compound & symmetry & method & remark & net magnetic moment [μB per atom] & experimental value \\
\hline
ReTeS & F-43m, #216 & r2SCAN+rVV10 & - & 0.00 & - \\
HgThTe & P4/nmm, #129 & r2SCAN+rVV10 & the magnetic order is undecided & 0.00 & - \\
Sr2TaVO6 & C2 & r2SCAN+U & - & 0.00 & - \\
LiMnGa4 & P42/mmc & DFT (r2SCAN) & - & 0.00 & - \\
Cd₃TeO₆ & P2₁/c, #14 & r2SCAN+rVV10 & - & 0.00 & - \\
La₂PtCuGe₆ & P4mm, #99 & DFT (r2SCAN) & - & 0.00 & - \\
CsOsO₃ & P-6m2, #187 & DFT (r2SCAN) & - & 0.00 & - \\
Hf₃ZrN₄ & Pm-3m, #221 & DFT (PBE) & - & 0.00 & - \\
InRh₂I₇ & Fdd2, #43 & r2SCAN+rVV10 & - & 0.00 & - \\
TiCrAs2 & P-3m1 & DFT (PBEsol) & - & 0.00 & - \\
MoF₃ & Cmmm, #65 & r2SCAN+U & - & 0.00 & - \\
Hf₂SbS₄Br₃ & P-3, #147 & DFT (PBE) & - & 0.00 & - \\
La₄Cu₃MoO₁₂ & Pmmn, #59 & DFT (r2SCAN) & - & 0.00 & - \\
ZnIrF7 & P-1 & DFT (r2SCAN) & the magnetic order is undecided & 0.00 & - \\
Ti₂AgAl & P4/mmm, #123 & optB86b-vdW & - & 0.00 & - \\
ZrPt & Pnma, #62 & DFT (r2SCAN) & - & 0.00 & - \\
K₂CuBe₃P₃ & P6₃mc, #186 & r2SCAN+rVV10 & - & 0.00 & - \\
CrNiP & P-62m, #189 & DFT (r2SCAN) & - & 1.01 & CrNiP (Pnma): saturation moment per atom 0.272 μB (polycrystal, 4.2 K, SQUID magnetometry) \\
Cs₂PoO₃ & P321, #150 & DFT (r2SCAN) & - & 0.00 & - \\
FrTaCl₆ & C2/c, #15 & HSEsol & - & 0.00 & - \\
MnNb4N5 & R3m & DFT (r2SCAN) & - & 0.00 & - \\
CsSrCl₃ & R-3c, #167 & r2SCAN+rVV10 & - & 0.00 & - \\
Li2AuAl & F-43m & DFT (r2SCAN) & - & 0.00 & - \\
tetragonal TlInSe₂ & I4/mcm, #140 & r2SCAN+rVV10 & - & 0.00 & - \\